r2SCAN run on MgCa4Ba (space group P4/mmm, tetragonal) finished: ΔEf = 0.0 eV atom⁻¹
PET-OMat-S (machine-learned potential) run on Ga4Al2Sb3As3 (space group P-4m2) finished: ΔEf = -0.2 eV atom⁻¹
r2SCAN run on epsilon-SnCu3 (space group Pmmn, orthorhombic), -3.6% biaxial strain parallel to (010) finished: density of states N(E) averaged over approximately EF ± 0.2 eV = 0.228 states/eV per atom, mean in-plane stress σ∥ (positive = tensile) = -6.249 GPa
r²SCAN+D3(BJ) run on Zn3Mg2SSe4 (space group R3m, rhombohedral) finished: ΔEf = -1.1 eV atom⁻¹
PBEsol run on Zn2Sn2SSe2Te (space group Pmm2) (remark: without LO-TO splitting) finished: ω_max(Γ) = 212 cm⁻¹
r2SCAN run on AlGaPSb (space group Pmm2, orthorhombic), (010)-plane biaxial strain: +3%, cell clamped out of plane finished: average nearest-neighbour interatomic distance = 2.512 angstrom, minimum first-shell distance around Al = 2.451 angstrom, longest Al–X distance (X = first-shell neighbor) = 2.680 angstrom
PET-MAD-S 1.6 (machine-learned potential) run on Zn3BeSeTe3 (space group Amm2, orthorhombic) (remark: without LO-TO splitting) finished: ω_max(Γ) = 441 cm⁻¹
BEEF-vdW run on ScNi (space group Cmcm, orthorhombic) (remark: without LO-TO splitting) finished: ω_max(Γ) = 236 cm⁻¹
PBEsol+SOC run on NiSr2BaO4 (space group C2/c, monoclinic) finished: largest on-site spin moment = 1.253 μ_B, highest atom-resolved orbital moment mL in absolute value = 0.103 μ_B
OFR2 run on NiCoRuW (space group Pmmm, orthorhombic), (001)-plane biaxial strain: +3%, cell clamped out of plane finished: density of states N(E) averaged over approximately EF ± 0.2 eV = 0.708 states/eV per atom, Fermi velocity averaged over the Fermi surface = 3.029 10⁵ m/s, spin polarization P close to the Fermi level = 2.32 %, largest on-site spin moment = 0.922 μ_B
r2SCAN run on Ga2In2NSb3 (space group P3m1, trigonal), strained +3.6% in shear between [11-20] and [0001] finished: lowest ω_opt(Γ) (< 0 if imaginary) = 28.41 cm⁻¹
PBEsol+SOC run on FeSb2 (space group I4/mcm, tetragonal) finished: density of states N(E) averaged over approximately EF ± 0.2 eV = 0.938 states/eV per atom, largest on-site spin moment = 2.013 μ_B, highest atom-resolved orbital moment mL in absolute value = 0.099 μ_B
DD-r²SCANH run on InAsS4 (space group I-4) finished: calculated minimum vertical band gap = 3.848 eV
LDA run on YScBi2O8 (space group P2) (remark: doubtful: it includes the strain energy of another functional's geometry) finished: ΔEf = -2.3 eV atom⁻¹
PET-OMAD-S+D3(BJ) (machine-learned potential) run on 3R-MoSe2 (space group R3m, rhombohedral), under uniaxial strain of +0.75% in the [11-20] direction (remark: without LO-TO splitting) finished: ω_max(Γ) = 353 cm⁻¹; vs experiment: MoSe2 (2H, P63/mmc): highest zone-centre phonon 353 cm⁻¹ (few layers, film, 2 layers, 300 K, confocal Raman)
r2SCAN run on CuAuGaBO4 (space group I-4) finished: ΔEf = -1.3 eV atom⁻¹
EV93 run on NbGaSr2O6 (space group I4/m, tetragonal) finished: mean clamped-ion dielectric constant = 4.592, static refractive index n(0) averaged over directions = 2.143, refractive index difference ne − no = 0.010
SG4 run on half-Heusler BiMgCu, pressurized to 3 GPa finished: lowest ω_opt(Γ) (< 0 if imaginary) = 158.5 cm⁻¹
LDA run on Sc4TiO4 (space group I4/m) finished: density of states N(E) averaged over approximately EF ± 0.2 eV = 0.629 states/eV per atom
rVV10 run on V3S2 (space group I4/mmm, tetragonal), pressurized to 3 GPa finished: cell volume per atom = 15 Å^3/atom
r²SCAN-L run on rhombohedral FeLaO3 (space group R-3c, rhombohedral), under uniaxial strain of -1% in the [0001] direction finished: net spin moment = 0.8 μ_B/atom; vs experiment: unstrained FeLaO3 (orthorhombic perovskite, Pnma): saturation moment per atom 0.0088 μB (single crystal, in a saturating field, weak ferromagnetic moment of canted antiferromagnet)
HSE06 run on GeTa3C3Sn (space group Amm2, orthorhombic) finished: cell volume per atom = 17 Å^3/atom
HSE06+D3(BJ) run on Nb2HfTe6 (space group P-31m, trigonal) finished: calculated band gap Eg = 0.0 eV
HISS run on Pd3HgO6 (space group Cmmm) finished: calculated band gap Eg = 1.8 eV